Simulation summary

Compound  Symmetry  System  Method  Remark  Result  measured
C10H12N2O8Se2  P-1, #2  -  r2SCAN0  -  calculated smallest direct gap 6.221 eV  -
C8H8O2Te2  P-1  +0.5% biaxial strain in the (001) plane  HSE06+D3  -  lattice constant a 4.108 Å; lattice constant b 5.957 Å; lattice constant c 10.46 Å; density 2.603 g/cm³; mean distance to the nearest neighbour 1.240 Å; shortest distance from Te to its first shell of neighbours 2.066 Å  -
LuNaTe2  P-6m2, #187  -  GGA-PBEsol  -  formation energy -1.0 eV/atom  -
C14H18Br2At2N2  P-1, #2  -  HSE  -  calculated smallest direct gap 3.550 eV  -
Pd5Au  C2/m  -  GGA-PBEsol  -  lowest optical phonon at the zone centre (negative if imaginary) 98.60 cm⁻¹  -
CsCuO  I4/mmm  -  r²SCAN  -  volume 24 Å³/atom  CsCuO (Ama2): volume 25.60 Å³/atom (diffraction)
CdMg3Te4  Pmm2  -  GGA-PBEsol  -  longitudinal speed of sound in a polycrystal 3.536 km/s; transverse speed of sound in a polycrystal 1.683 km/s; elastic Debye temperature 174.6 K  -
C4H7BrINTe2  Cc, #9  at 3 GPa  DD-r2SCANH  -  calculated band gap 2.8 eV  -
CaSr2NSb  Imma, #74  -  HSE  doubtful: it includes the strain energy of another functional's geometry  formation energy -1.0 eV/atom  -
VSTe  I2_12_12_1, #24  -  MACE-MPA-0 (machine-learned potential)  -  bulk modulus 15 GPa  -
Mg5Se4Te  I4/mmm, #139  -  GGA-PBEsol  -  volume 21 Å³/atom  -
HfPd2In  P4/mmm  -  GGA-PBEsol  -  elastic constant C33 192.9 GPa; elastic constant C44 58.30 GPa; Poisson's ratio (Hill average) 0.404; longitudinal speed of sound in a polycrystal 4.045 km/s; transverse speed of sound in a polycrystal 1.621 km/s; elastic Debye temperature 211.4 K  HfPd2In (Heusler, Fm-3m): Debye temperature 243 K (ceramic, calorimetric, specific heat)
PbTl2Br4  C2/m, #12  -3.6% uniaxial strain along [100]  HSE  doubtful: the cell may not be fully relaxed  calculated band gap 2.9 eV  -
In4SeS  Amm2  +0.5% biaxial strain in the (001) plane  r²SCAN  -  volume 26 Å³/atom  -
Ru2ScLaO6  R3, #146  -  GGA-PBEsol  -  density of states within about 0.2 eV of the Fermi level 0.532 states/eV per atom; spin polarisation near the Fermi level -70.08 %; largest spin moment on one atom 0.861 μB  -
Ag6AsPS6  R3, #146  at 0.5 GPa  vdW-DF2  -  electron effective mass 0.52 m_e  -
Al6NiCu3Co2  Pm, #6  +3% uniaxial strain along [001]  r²SCAN  -  volume 12 Å³/atom  -
Ni7Ge  P-6m2, #187  +2.4% biaxial strain in the (0001) plane  HSE  doubtful: the cell isn't fully relaxed  volume 12 Å³/atom  -
C3H9ClSi  P2_1/m, #11  +1.8% shear strain between [001] and [010]  MGGAC  -  electron effective mass 0.55 m_e  -
Pt4RhSc5  P4/mmm, #123  -  GGA-PBEsol  -  volume 17 Å³/atom  -
Ge3SiC4  P-6m2, #187  +2% uniaxial strain along [11-20]  DFT-LDA  -  calculated band gap 1.3 eV  -
WIr2Co  Amm2  -  HSE12s  -  density of states within about 0.2 eV of the Fermi level 0.339 states/eV per atom; spin polarisation near the Fermi level 45.42 %; largest spin moment on one atom 2.463 μB  -
CaSrRb2AsP  Pm, #6  +3% uniaxial strain along [100], other dimensions held  TM  -  hole mass (harmonic mean over directions) 1.187 m_e  -
Sn2Li2La3  Immm, #71  -  GGA-PBEsol  -  density of states within about 0.2 eV of the Fermi level 1.045 states/eV per atom  -